* AlBN2 [#156], Pb_Al, site fraction 1/9: PBE unit-cell parameter a 2.901 angstrom, lattice parameter c 4.790 angstrom, mean distance between the dopant and its 4 nearest neighbours 2.140 angstrom, ΔV/V (per-atom volumes) 4.530 %
* CsCl-type RuSi [Pm-3m], Ga substituting for Si, 1 in 16: PBE unit-cell parameter a 2.939 angstrom, mean distance between the dopant and its 8 nearest neighbours 2.588 angstrom, ΔV/V (per-atom volumes) 0.343 %
* Zr3Ti2Si3 [#193]: r²SCAN unit-cell parameter a 7.795 angstrom, lattice parameter c 5.325 angstrom
* ZrTiGe2Si2 [#5]: r²SCAN unit-cell parameter a 5.056 angstrom, unit-cell edge length b 8.657 angstrom, lattice parameter c 5.105 angstrom, crystal density 5.822 g/cm3, average nearest-neighbour interatomic distance 2.639 angstrom, mean nearest-neighbour (NN) distance of titanium for a coordination number of 10 2.808 angstrom
* SnSi5C4Ge2 [#156], P_Ge (3-fold site), 12.5% P doping: PBEsol unit-cell parameter a 3.354 angstrom, lattice parameter c 17.46 angstrom, mean distance between the dopant and its 3 nearest neighbours 2.177 angstrom, ΔV/V (per-atom volumes) 0.372 %
* NaLiCu2Se2 [#99]: PBEsol unit-cell parameter a 3.924 angstrom, lattice parameter c 6.749 angstrom
* Pt2Sn3 [#194]: PBEsol unit-cell parameter a 4.357 angstrom, lattice parameter c 13.00 angstrom, crystal density 11.60 g/cm3, average nearest-neighbour interatomic distance 2.723 angstrom, closest atom–atom distance 2.686 angstrom [lab value: a = 4.335, c = 12.961 Å (D5_b)]
* LaGdO2S [#156]: PBE unit-cell parameter a 3.971 angstrom, lattice parameter c 6.816 angstrom
* Cd4ZnS5 [#8]: PBEsol unit-cell parameter a 13.42 angstrom, unit-cell edge length b 4.033 angstrom, lattice parameter c 9.925 angstrom, crystal density 4.789 g/cm3, average nearest-neighbour interatomic distance 2.440 angstrom, angle between the a and c axes of the conventional cell 119.3 degrees
* Si3CSn2 [#156], Co_Si (next to 1 Si and 3 Sn), site fraction 1/12: r²SCAN unit-cell parameter a 3.788 angstrom, lattice parameter c 9.836 angstrom, mean distance between the dopant and its 4 nearest neighbours 2.368 angstrom, ΔV/V (per-atom volumes) -2.673 %
* HfPtSe2Te2, 2D form: PBEsol unit-cell parameter a 3.772 angstrom, unit-cell edge length b 6.232 angstrom, z_max − z_min of the atomic positions 3.642 angstrom
* HfTiO4 [P-421m]: PBEsol unit-cell parameter a 4.703 angstrom, lattice parameter c 6.149 angstrom
* CdZnS2 [#115], In_Cd, 25% In doping: r²SCAN unit-cell parameter a 3.977 angstrom, lattice parameter c 5.783 angstrom, mean distance between the dopant and its 4 nearest neighbours 2.600 angstrom, ΔV/V (per-atom volumes) 2.325 %
* WMoS2Te2 [#156], Cl_S (next to 3 Mo), site fraction 1/8: PBE+D3(BJ) unit-cell parameter a 3.311 angstrom, lattice parameter c 12.84 angstrom, mean distance between the dopant and its 3 nearest neighbours 2.496 angstrom, ΔV/V (per-atom volumes) 0.422 %
* Sn4Se7S [#156]: r2SCAN+D3(BJ) unit-cell parameter a 7.607 angstrom, lattice parameter c 6.192 angstrom
* In2Ga4P3Sb3 [#25], Si_Ga (next to 4 Sb), site fraction 1/8: PBEsol unit-cell parameter a 4.143 angstrom, unit-cell edge length b 12.89 angstrom, lattice parameter c 5.757 angstrom, mean distance between the dopant and its 4 nearest neighbours 2.589 angstrom, ΔV/V (per-atom volumes) -0.456 %
* Pb3S2Se [#139]: PBEsol unit-cell parameter a 4.221 angstrom, lattice parameter c 17.89 angstrom, crystal density 7.966 g/cm3, average nearest-neighbour interatomic distance 2.944 angstrom, closest atom–atom distance 2.925 angstrom
* Hf4N3 [I4/mmm], P substituting for N (site 1 of 2), 6.67% P: PBEsol unit-cell parameter a 4.525 angstrom, lattice parameter c 9.117 angstrom, mean distance between the dopant and its 6 nearest neighbours 2.413 angstrom, ΔV/V (per-atom volumes) 3.108 %
* MoSi [#198], Ga_Si, 12.5% Ga doping: r²SCAN unit-cell parameter a 4.879 angstrom, mean distance between the dopant and its 13 nearest neighbours 2.814 angstrom, ΔV/V (per-atom volumes) 1.160 %
* TiRuGe [#129], Zn_Ge, site fraction 1/8: PBEsol unit-cell parameter a 3.966 angstrom, lattice parameter c 6.023 angstrom, mean distance between the dopant and its 9 nearest neighbours 2.691 angstrom, ΔV/V (per-atom volumes) 0.447 %
* Hg2SiO4 [#70]: PBE+D3(BJ) unit-cell parameter a 6.591 angstrom, unit-cell edge length b 11.07 angstrom, lattice parameter c 11.24 angstrom, crystal density 7.987 g/cm3, average nearest-neighbour interatomic distance 1.764 angstrom, mean interlayer spacing ⟨d⟩ 2.768 angstrom
* TiMoSeTe3 [#156]: rev-vdW-DF2 unit-cell parameter a 3.536 angstrom, lattice parameter c 13.71 angstrom
* Zr2S3Se [#156]: PBE+D3(BJ) unit-cell parameter a 3.660 angstrom, lattice parameter c 11.72 angstrom
* iron diantimonide [#58]: PBEsol unit-cell parameter a 5.775 angstrom, unit-cell edge length b 6.428 angstrom, lattice parameter c 3.118 angstrom, crystal density 8.588 g/cm3, average nearest-neighbour interatomic distance 2.525 angstrom, closest atom–atom distance 2.525 angstrom [lab value: a = 5.82, b = 6.52, c = 3.19 Å (marcasite, single crystal, on the paper's own axes), density = 8.27 g/cm³ (seinajokite, marcasite type)]
* In3GaSe4 [#156], Te_Se (site 4 of 4), site fraction 1/16: PBE+D3(BJ) unit-cell parameter a 3.973 angstrom, lattice parameter c 16.62 angstrom, mean distance between the dopant and its 3 nearest neighbours 2.795 angstrom, ΔV/V (per-atom volumes) 1.366 %
* RuIr [#166]: PBE unit-cell parameter a 2.709 angstrom, lattice parameter c 13.35 angstrom
* ZrPtSi2 [Pmma]: LDA unit-cell parameter a 7.335 angstrom, unit-cell edge length b 3.637 angstrom, lattice parameter c 4.763 angstrom
* Sn2Si5Ge [#156], In_Ge, site fraction 1/4: PBE unit-cell parameter a 4.102 angstrom, lattice parameter c 13.60 angstrom, mean distance between the dopant and its 4 nearest neighbours 2.567 angstrom, ΔV/V (per-atom volumes) 1.273 %
* 4H-silicon carbide [#186]: r²SCAN unit-cell parameter a 3.078 angstrom, lattice parameter c 10.08 angstrom [lab value: a = 3.08 Å (4H, may contain about 1 at% Al, X-ray diffraction)]
* C11b Cr2Al [I4/mmm], Pb substituting for Al, 1 in 9: PBE unit-cell parameter a 2.976 angstrom, lattice parameter c 8.752 angstrom, mean distance between the dopant and its 14 nearest neighbours 2.819 angstrom, ΔV/V (per-atom volumes) 2.500 %
* alpha-germanium nitride: PBE unit-cell parameter a 8.304 angstrom, lattice parameter c 6.006 angstrom [lab value: a = 8.196, c = 5.93 Å (α)]
* rhombohedral bismuth [#166]: PBE unit-cell parameter a 4.590 angstrom, lattice parameter c 12.10 angstrom, crystal density 9.435 g/cm3, average nearest-neighbour interatomic distance 3.111 angstrom, closest atom–atom distance 3.111 angstrom [lab value: a = 4.546 Å (rhombohedral), density = 9.8 g/cm³ (A7, 293 K)]